Simulation summary

| formula | symmetry | case | theory | remark | theoretical band gap [eV] | expt. |
|---|---|---|---|---|---|---|
| ZrSe2Br2 | C2/m | -3.6% biaxial strain in the (001) plane | DD-RSH-CAM+SOC | - | 2.5 | - |
| PbSe₂ | Pa-3, cubic | +2.4% biaxial strain in the (111) plane, other dimensions held | LDA | - | 0.4 | - |
| Ba₆SnS₈ | Fm-3m, cubic | - | RS-DDH | - | 2.5 | - |
| tetragonal MgH₂ | - | at 3 GPa | PBEsol | - | 3.5 | - |
| Al5P3As2 | Imm2 | - | HSE06 | - | 2.0 | - |
| TaNi | P4/nmm, tetragonal | -0.75% biaxial strain in the (001) plane | HSE06 | - | 0.0 | - |
| ordered Al₀.₅In₀.₅SiS₃ | Cm, monoclinic | -1.2% uniaxial strain along [100] | r2SCAN+D3(BJ) | - | 1.4 | - |
| γ-GaSe | R3m, rhombohedral | +2.4% uniaxial strain along [1-100], other dimensions held | rev-vdW-DF2 | doubtful: two programs disagree under rev-vdW-DF2 | 0.5 | unstrained GaSe (R3m): band gap = 2.01 eV (295 K, photoluminescence peak) |